DFT-r2SCAN gives the (100) facet of CdZn₄S₃Te₂ [Imm2] (8.1 Å thick film) a theoretical energy gap of 1.9 eV.
As measured, bulk YbNi2Ge2 (I4/mmm) has a band gap of 0 eV (a metal, no gap). DFT-PBEsol gives the (100) surface of YbNi2Ge2 [I4/mmm] (6.0 Å film) a theoretical energy gap of 0.0 eV.
DFT-PBEsol gives a slab cut parallel to the (100) plane of ZrCoBC (thickness ≈ 10 Å, indices referred to the ordered cell) a theoretical energy gap of 0.0 eV.
TM predicts that the (010) facet of RbAu₂PSe₄ [I222] (12.0 Å thick film) has a theoretical energy gap of 1.8 eV.
DFT-r2SCAN predicts that Ni₂CuIn₂ [P3m1] has a theoretical energy gap of 0.0 eV.
DFT-HSE06 gives the (0001) facet of Mg₄PdAu₂ [R3̄m] (7.3 Å thick film) a theoretical energy gap of 0.0 eV.
DFT-PBEsol gives a slab cut parallel to the (010) plane of OsTe₂ (~13 Å thick) a theoretical energy gap of 0.0 eV.
DFT (LDA) gives the (110) surface of In3Se2S2 [C2/m] (7.4 Å film) a theoretical energy gap of 0.0 eV.
DFT-HSE06 predicts that the (112̄0) facet of Ca₂SF₂ [P3̄m1] (9.7 Å thick film) has a theoretical energy gap of 3.9 eV.
HSEsol predicts that V₂Ni₃ [Cmcm] has a theoretical energy gap of 0.0 eV.
HSE03 gives the (112̄0) facet of CaScCu₂Ge₂ [P3̄m1] (4.2 Å thick film) a theoretical energy gap of 0.0 eV.
HSEsol gives Hf₃Pt₂Se₁₀ [C2/m] a theoretical energy gap of 1.1 eV.
rev-vdW-DF2 predicts that AlSiO₃ [P3̄1m] has a theoretical energy gap of 5.3 eV.
DFT-HSE06 gives NbVMoSi₂ [Cmmm] a theoretical energy gap of 0.0 eV.
DFT-HSE06 gives the (100) facet of Pt₈Al [I4/mmm] (8.3 Å thick film) a theoretical energy gap of 0.0 eV.
DFT-HSE06 predicts that the (010) facet of Zr₃Ru₂Si₄ [C2/m] (4.0 Å thick film) has a theoretical energy gap of 0.0 eV.